First-principles data

| Crystal | Space group | Method | Cell volume per atom [Å^3/atom] | observed |
|---|---|---|---|---|
| NaBrO3 | P213 | r²SCAN | 15 | volume 15.09 Å³/atom (diffraction) |
| vacancy-ordered double perovskite cesium tin(IV) iodide | - | GGA-PBE | 49 | volume 43.67 Å³/atom (293 K, diffraction) |
| ordered MgTe0.5S0.5 | I-42d | HSEsol | 27 | - |
| KCoO2 | P41212 | r²SCAN | 15 | KCoO2 (P4/nmm): volume 14.36 Å³/atom (diffraction) |